First-principles data

According to DFT-PBE, MnFePtCo (Pmmm) has a V/N of 13 Å3/atom.
According to PBE+U, Li$_{3}$Cr$_{2}$SbO$_{6}$ (C2/m) has an E$_{f}$ of -2.1 eV per atom.
At the DFT-PBEsol level, BaAlBO$_{3}$F$_{2}$ (P$\bar{6}$2c) (+1.5% uniaxial strain along [0001]) shows an energy relative to the unstrained structure of 0.134 meV per atom and a σ$_{uniaxial}$ (tensile > 0) of 1.213 GPa.
At the PET-OMat-S (machine-learned potential) level, SnC (R$\bar{3}$m) shows a bulk elastic modulus of 97 GPa.
According to PET-OMat-S (machine-learned potential), GaB$_{3}$SbAs$_{3}$ (R3m) has a V/N of 17 Å3/atom.
At the PET-OMat-S (machine-learned potential) level, EuZn$_{3}$ (Fm$\bar{3}$m) shows a bulk elastic modulus of 48 GPa.
At the PBE+D3(BJ) level, ordered InSe$_{0.5}$S$_{0.5}$ (P3m1) (at 1.5 GPa) (remark: without LO-TO splitting) shows a maximum zone-center phonon frequency (no LO-TO splitting) of 282 cm^-1.
At the SCAN level, Hf$_{2}$CoNi$_{2}$Si$_{4}$ (Imm2) shows an electronic density of states near the Fermi level (within about 0.2 eV) of 0.606 states/eV per atom.
According to DFT-PBEsol, SnSiO4 (P21) has a V/N of 18 Å3/atom.
At the PET-OMat-S (machine-learned potential) level, TiMnSi2 (P21) shows a frequency of the lowest Γ-point optical mode (negative values denote imaginary frequencies) of 135.2 cm^-1.
At the DFT-PBE level, Co$_{2}$Cu$_{3}$Al$_{2}$ (R3m) (+1% biaxial strain in the (0001) plane) shows an electronic density of states near the Fermi level (within about 0.2 eV) of 0.727 states/eV per atom, a spin polarization around the Fermi energy of -48.59 % and a maximum local spin moment of 1.655 μ_B.
At the DFT-PBE level, TiC (P3m1) (remark: doubtful: the gap is so narrow that the bands may be crossed or inverted) shows a theoretical smallest valence-to-conduction band gap at the same k-point of 0.431 eV.
According to PET-OMat-S (machine-learned potential), Zr$_{2}$PtNiSi$_{4}$ (Pm) (remark: without LO-TO splitting) has a maximum zone-center phonon frequency (no LO-TO splitting) of 380 cm^-1.
At the rVV10 level, Pt$_{2}$S$_{2}$SeTe (P3m1) shows a crystallographic density D$_{x}$ of 8.384 g/cc, a mean NN distance of 2.589 Å, a unit-cell edge length a of 3.648 Å, a unit-cell parameter c of 22.71 Å and a ⟨d$_{NN}$⟩ (Pt site, 6-fold coordination) of 2.597 Å.
According to r2SCAN+D4, zinc-blende GaN (F-43m) (+3% biaxial strain in the (110) plane) has an orientationally averaged effective hole mass (harmonic average) of 0.357 mₑ, an energy relative to the unstrained structure of 25.90 meV per atom and a mean in-plane normal stress in the tension-positive convention of 11.93 GPa. Measurements on unstrained GaN (wurtzite, P63mc) find a hole mass of 0.8 m_e.
At the DFT-PBE level, Nb$_{5}$Al$_{2}$C$_{3}$ (R$\bar{3}$m) shows an E$_{f}$ of -0.6 eV per atom.
At the DFT-r2SCAN level, Ba$_{2}$PbSnO$_{6}$ (P4/mmm) (-1% biaxial strain in the (001) plane) (remark: doubtful) shows an electronic density of states near the Fermi level (within about 0.2 eV) of 0.017 states/eV per atom.
According to DFT-PBEsol, SnWO$_{5}$ (I4mm) has a V/N of 19 Å3/atom.
At the DFT (LDA) level, Li$_{2}$AgAl (Fm$\bar{3}$m) shows a second-order elastic constant C$_{44}$ of 59.97 GPa and a Voigt-Reuss-Hill Poisson ratio ν$_{VRH}$ of 0.302.
At the DFT (LDA) level, Ta$_{2}$NbPS$_{10}$ (Pmm2) (at 0.5 GPa) (remark: doubtful: the cell's symmetry or starting geometry may have kept it from a lower structure) shows a V/N of 21 Å3/atom.
According to PBE+D3(BJ), NiBr$_{2}$ (R$\bar{3}$m) (+2.4% biaxial strain in the (0001) plane, other dimensions held) has a mean NN distance of 2.555 Å, a d$_{min}$(Ni–first shell) of 2.555 Å and a maximum first-shell Ni–neighbour separation r$_{max}$ of 2.555 Å.
At the DFT-r2SCAN level, Ta$_{2}$Nb$_{2}$AsP$_{3}$ (Pmm2) (+2.4% uniaxial strain along [100]) (remark: doubtful: the k-mesh, or the interpolation on it, may be too coarse) shows an electronic density of states near the Fermi level (within about 0.2 eV) of 0.106 states/eV per atom.
At the DFT-PBE level, CuPt-type In$_{0.5}$Al$_{0.5}$P shows an ε(0) of 12.
According to DFT (LDA), FeB (Cmcm) has an electronic density of states near the Fermi level (within about 0.2 eV) of 0.861 states/eV per atom, a ⟨v$_{F}$⟩ of 2.325 10⁵ m/s, a spin polarization around the Fermi energy of -58.48 % and a maximum local spin moment of 1.103 μ_B. Experiment gives FeB (Pnma) an ordered moment of 1.1 μB (for Fe, 4 K, magnetisation).